{"formula": "Ca2AuAg", "sg": "Fm-3m", "case": "Pb substituting for Au, 1 in 8", "xc": "rMS-RPBEl", "near-Fermi-level density of states (DOS, window half-width ≈ 0.4 eV) [states/eV per atom]": 0.562}
{"formula": "intermetallic AuAg₂Sn", "sg": "P4/mmm", "case": "neutral Au_Ag center, periodic cell with 32 atoms", "xc": "r²SCAN", "near-Fermi-level density of states (DOS, window half-width ≈ 0.4 eV) [states/eV per atom]": 0.294}
{"formula": "CaRhGa3", "sg": "I4mm", "case": "(100) surface, 12.6 Å film", "xc": "PET-OMat-S (machine-learned potential)", "surface energy [J m⁻²]": 0.79}
{"formula": "AuLaSSrTe₂", "sg": "Cmcm", "xc": "PBEsol", "hole effective mass (harmonic mean over directions) [m_e]": 0.268, "Voigt–Reuss–Hill shear modulus [GPa]": 27.75, "isotropic Young's modulus in the Voigt–Reuss–Hill (VRH) scheme [GPa]": 70.19, "Poisson's ratio (Hill)": 0.265, "longitudinal wave speed cL in a polycrystal [km/s]": 3.507}
{"formula": "V3AlC2", "sg": "P63/mmc", "case": "N substituting for C, 1 in 16", "xc": "r2SCAN+rVV10", "substitutional energy [eV]": -1.15}
{"formula": "calcium bismuth titanium oxide CaBi₂TiO₆", "sg": "R3", "xc": "LDA", "calculated largest energy gap near the Fermi level [eV]": 2.857, "calculated HOMO-LUMO gap [eV]": 2.857}
{"formula": "SrMg2Ag4", "case": "(100) film, about 11 Å thick (on the ordered crystal's own axes), with Zn for the outermost Ag", "xc": "HSE06", "work function [eV]": 3.91}
{"formula": "BaCuO2", "sg": "P4/mmm", "case": "Se substituting for O, 1 in 16", "xc": "r²SCAN", "substitutional energy [eV]": 3.28}
{"formula": "PRuS", "sg": "P2₁/c", "case": "(001)-oriented surface, 10.8 Å thick film", "xc": "HISS", "remark": "doubtful: it includes the strain energy of another functional's geometry", "surface energy [J m⁻²]": 0.88}
{"formula": "intermetallic Mg₂Ga₉Al", "sg": "P4/mmm", "case": "Si_Ga center (site 1 of 4), 1 of 18 replaced", "xc": "PET-MAD-S 1.6 (machine-learned potential)", "substitutional energy [eV]": 0.69}
{"formula": "intermetallic Pd₉Al₂Bi", "sg": "P4/mmm", "case": "neutral Pd_Al center, periodic cell with 48 atoms", "xc": "HSE06", "near-Fermi-level density of states (DOS, window half-width ≈ 0.4 eV) [states/eV per atom]": 0.419}
{"formula": "Sc4PdIn3", "sg": "P4/mmm", "xc": "MGGAC", "near-Fermi-level density of states (DOS, window half-width ≈ 0.4 eV) [states/eV per atom]": 0.673}
{"formula": "intermetallic Nb₅Ni", "sg": "Cmmm", "case": "(100)-oriented surface, 9.1 Å thick film", "xc": "r2SCAN+rVV10", "calculated band-gap energy [eV]": 0.00}
{"formula": "α-NaFeO2-type CeKS₂", "xc": "MS1", "largest local spin magnetic moment μ_spin [Bohr magnetons]": 0.889, "measured": "ordered moment 0.32 μB (delafossite, rhombohedral, for Ce, 0.072 K, neutron powder diffraction)"}
{"formula": "Ir2BiSbSe2", "sg": "P21", "xc": "LDA", "strong optical absorption onset E_onset at 10 μm⁻¹ [eV]": 1.400, "optical reflectance for 589 nm light [%]": 52.91, "refractive index at 589 nm": 4.933, "Im(ñ) at 589 nm": 2.589, "refractive index at 193 nm": 1.503, "Im(ñ) at 193 nm": 2.371}
{"formula": "magnesium tin telluride MgSn₄Te₅", "sg": "C2/m", "case": "In_Sn center (site 2 of 2), 1 of 12 replaced", "xc": "PBEsol", "calculated HOMO-LUMO gap [eV]": 0.000}
{"formula": "intermetallic Ti₂VAu", "sg": "P4/mmm", "case": "Cd_Au center, 1 of 8 replaced", "xc": "r2SCAN+rVV10", "substitutional energy [eV]": 1.15}
{"formula": "zirconium trisulfide", "sg": "P2₁/m", "xc": "AK13", "calculated largest energy gap near the Fermi level [eV]": 1.901, "calculated HOMO-LUMO gap [eV]": 1.901, "measured": "optical gap 2.17 eV (monoclinic, single crystal, optical transmission)"}
{"formula": "Sc6CN2", "sg": "C2/m", "xc": "PBEsol", "near-Fermi-level density of states (DOS, window half-width ≈ 0.2 eV) [states/eV per atom]": 0.654, "Voigt–Reuss–Hill shear modulus [GPa]": 60.37, "isotropic Young's modulus in the Voigt–Reuss–Hill (VRH) scheme [GPa]": 150.8, "Poisson's ratio (Hill)": 0.249, "longitudinal wave speed cL in a polycrystal [km/s]": 7.117, "vt (polycrystal) [km/s]": 4.115}
{"formula": "bismuth oxysulfide", "sg": "Pnnm", "case": "(100)-oriented surface, 7.6 Å thick film", "xc": "SOGGA", "electron affinity (EA) [eV]": 3.23}
{"formula": "Hf4Mn2FeCo5", "sg": "C2/m", "xc": "HSE06", "near-Fermi-level density of states (DOS, window half-width ≈ 0.4 eV) [states/eV per atom]": 0.371, "spin polarization P close to the Fermi level [%]": 4.25, "largest local spin magnetic moment μ_spin [Bohr magnetons]": 3.240}
{"formula": "Ta2NbB6", "sg": "P-31m", "case": "Pb substituting for Ta, 1 in 6", "xc": "r2SCAN+SOC", "substitutional energy [eV]": 8.30}
{"formula": "CaHgSn", "sg": "P63mc", "case": "(10-10) surface, 8.3 Å film", "xc": "r²SCAN", "work function [eV]": 4.02}
{"formula": "intermetallic Pt₂Al", "sg": "I4/mmm", "case": "neutral Oᵢ center, Al-rich environment, 27 atoms per supercell", "xc": "SevenNet-l3i5 (machine-learned potential)", "E_form [eV]": 0.34}
{"formula": "rhombohedral nickel carbide", "xc": "r2SCAN-L", "near-Fermi-level density of states (DOS, window half-width ≈ 0.4 eV) [states/eV per atom]": 0.636}
{"formula": "Mg2STe", "sg": "I-42d", "case": "neutral S interstitial, 32-atom cell, from the pure elements", "xc": "r²SCAN", "E_form [eV]": 0.85}
{"formula": "CNVZr", "sg": "R3̄m", "case": "(112̄0)-oriented surface, 7.7 Å thick film", "xc": "r²SCAN", "work function [eV]": 3.02}
{"formula": "intermetallic SrAu₂Al₂", "sg": "P4/nmm", "case": "neutral V_Sr center, 40 atoms per supercell, pure elements as reference", "xc": "PET-OMAD-S (machine-learned potential)", "E_form [eV]": 3.10}
{"formula": "tantalum cobalt silicide TaCoSi", "sg": "Pnma", "case": "neutral Co_Ta center, periodic cell with 24 atoms", "xc": "vdW-DF", "near-Fermi-level density of states (DOS, window half-width ≈ 0.4 eV) [states/eV per atom]": 0.626, "spin polarization P close to the Fermi level [%]": -1.90, "net magnetic moment of the simulation cell (spin only) [Bohr magnetons]": 1.588, "largest local spin magnetic moment μ_spin [Bohr magnetons]": 0.956}
{"formula": "LaPb", "sg": "I41/amd", "case": "(001) surface, 11.0 Å film", "xc": "PBEsol", "work function [eV]": 2.98}
{"formula": "intermetallic Ru₂Ni₃PtAl₆", "sg": "P4/mmm", "case": "Ag_Ru center, 1 of 8 replaced", "xc": "r²SCAN", "remark": "doubtful: two programs disagree under PBEsol", "c [angstrom]": 17.13}
{"formula": "BrF₆HgP", "sg": "P1", "xc": "rVV10", "volume per atom [Å3/atom]": 16.0}